Calculated properties

Task: estimate the r²SCAN result for Cu2O3Zn (P-3m1).
Answer: cell volume per atom 9.4 Å^3/atom

Task: estimate the GFN1-xTB (tight binding) result for carbon (C) (R-3m) (at 2 GPa).
Answer: cell volume per atom 8.2 Å^3/atom
Measurements on C (Fd-3m) at ambient pressure find a volume of 5.67 Å³/atom (313 K, diffraction).

Task: estimate the PBE+SOC result for IrSn2 (Fm-3m) (remark: doubtful).
Answer: avg. Fermi velocity vF 7.035 10⁵ m/s

Task: estimate the DFT-LDA result for Si5Sn (I-4m2) (remark: doubtful: the gap is so narrow that the bands may be inverted).
Answer: average electron effective mass 0.27 m_e

Task: estimate the GGA-PBEsol result for zinc-blende aluminum arsenide (F-43m).
Answer: cell volume per atom 22.9 Å^3/atom
As measured, AlAs (F-43m) has a volume of 22.67 Å³/atom (diffraction).

Q: What does GGA-PBEsol give for wurtzite aluminum phosphide?
A: The incompressibility is 87 GPa.
As measured, AlP (F-43m) has a bulk modulus of 95 GPa.

Task: estimate the GGA-PBEsol result for ordered Sr0.25Ca0.75 (Pm-3m).
Answer: mass per unit volume 1.996 g/cm3, mean nearest-neighbour distance 3.939 Å, cell length a 5.571 Å, average distance between Ca and its 12 nearest neighbours 3.939 Å and average distance between Sr and its 12 nearest neighbours 3.939 Å

Q: What does PET-OMat-S (machine-learned potential) give for wurtzite zinc sulfide (P6_3mc) (+2.25% biaxial strain in the (0001) plane)?
A: The E_strained − E_unstrained is 9.067 meV atom⁻¹ and the avg. in-plane stress (+ = tension) is 2.993 GPa.

Q: What does HSE06@PBE give for zinc-blende ZnSe (-0.8% biaxial strain in the (001) plane)?
A: The calculated band gap is 2.40 eV.
Measurements on unstrained ZnSe (F-43m) find a band gap of 2.71 eV (direct).

Q: What does GGA-PBEsol give for NiAs-type IrSn (P63/mmc)?
A: The cell length a is 3.980 Å, the c-axis lattice parameter is 5.595 Å, the mass per unit volume is 13.45 g/cm3, the mean nearest-neighbour distance is 2.690 Å, the minimum distance from Ir to its nearest neighbors is 2.690 Å and the longest Ir bond length in the first coordination shell is 2.798 Å.
Experimentally, IrSn (P63/mmc) has a = 3.988, c = 5.567 Å (NiAs type, 298 K).

Task: estimate the GGA-PBEsol result for LaIr2Si2 (I4/mmm).
Answer: ρλ along the c-axis 11.12 10⁻¹⁶ Ω m²

Q: What does DFT-LDA give for rutile SnO2 (P42/mnm) (-1.5% biaxial strain in the (001) plane)?
A: The calculated smallest direct gap is 0.964 eV.
Measurements on unstrained SnO2 (tetragonal, P42/mnm) find a band gap of 3.6 eV.

Q: What does r²SCAN give for TaC2 (P6/mmm)?
A: The basal-plane resistivity scaling figure of merit (ρ0λ) is 4.741 10⁻¹⁶ Ω m² and the ρλ along the c-axis is 4.447 10⁻¹⁶ Ω m².

Task: estimate the GGA-PBEsol result for nickeline (nickel arsenide) (P6_3/mmc) (at 15 GPa).
Answer: volume strain εV -7.770 %

Q: What does GGA-PBEsol give for collapsed tetragonal Ca122?
A: The N(E) within ~0.4 eV of EF is 0.652 states/eV per atom, the shear modulus (VRH average) is 67.34 GPa, the isotropic Young's modulus in the Voigt–Reuss–Hill (VRH) scheme is 166.3 GPa, the highest phonon frequency at q = 0 for the cell used in the calculation is 333.9 cm-1, the polycrystalline Poisson's ratio ν (Hill average) is 0.235 and the polycrystalline longitudinal sound velocity is 5.536 km s⁻¹.

Task: estimate the GGA-PBEsol result for dolomite C2CaMgO6 (at 4 GPa).
Answer: shear modulus (VRH average) 49.19 GPa, isotropic Young's modulus in the Voigt–Reuss–Hill (VRH) scheme 129.2 GPa, elastic constant C11 235.1 GPa, elastic constant C12 88.62 GPa and elastic constant C13 79.47 GPa
Experimentally, C2CaMgO6 (R-3) at ambient pressure has a C12 of 69 GPa (Brillouin scattering). Experimentally, C2CaMgO6 (dolomite, R-3) at ambient pressure has a shear modulus of 45.7 GPa (single crystal, 298 K, isotropic average), a Young's modulus of 116.6 GPa, a C11 of 205 GPa and a C13 of 57.4 GPa (298 K).

Q: What does r²SCAN give for VNb2CN2 (P-6m2)?
A: The cell volume per atom is 10.3 Å^3/atom.

Q: What does PET-OMAD-S (machine-learned potential) give for Co2HfSi2 (I4/mmm)?
A: The elastic constant C44 is 111.3 GPa, the polycrystalline Poisson's ratio ν (Hill average) is 0.268, the polycrystalline longitudinal sound velocity is 6.020 km s⁻¹, the polycrystalline transverse sound velocity is 3.388 km s⁻¹ and the elastic Debye temperature θD is 477.6 K.

Q: What does GGA-PBEsol give for c-boron nitride (+2.4% uniaxial strain along [110])?
A: The cell volume per atom is 6.0 Å^3/atom.
When unstrained BN (F-43m) is measured, the volume is 5.91 Å³/atom (diffraction).

Q: What does GW (G0W0 from PBE) give for antifluorite rubidium sulfide?
A: The calculated band gap is 3.59 eV.

Task: estimate the GGA-PBEsol result for AlC2Nb (R-3m).
Answer: N(E) within ~0.2 eV of EF 0.187 states/eV per atom, avg. Fermi velocity vF 6.794 10⁵ m/s, shear modulus (VRH average) 139.3 GPa, isotropic Young's modulus in the Voigt–Reuss–Hill (VRH) scheme 353.0 GPa, elastic constant C11 518.7 GPa and elastic constant C12 132.1 GPa

Q: What does DFT-LDA give for rock-salt strontium sulfide?
A: The calculated smallest direct gap is 2.698 eV.
Experiment gives it a smallest direct gap of 4.83 eV (NaCl structure, 2 K, at X).

Task: estimate the PET-OMAD-S (machine-learned potential) result for otavite (cadmium carbonate) (R-3c) (at 6 GPa).
Answer: cell volume per atom 10.8 Å^3/atom
As measured, CdCO3 (R-3c) at ambient pressure has a volume of 11.39 Å³/atom (diffraction).

Q: What does PBEsol+D3 give for Ga3P2Sb (I-4m2)?
A: The cell volume per atom is 22.7 Å^3/atom.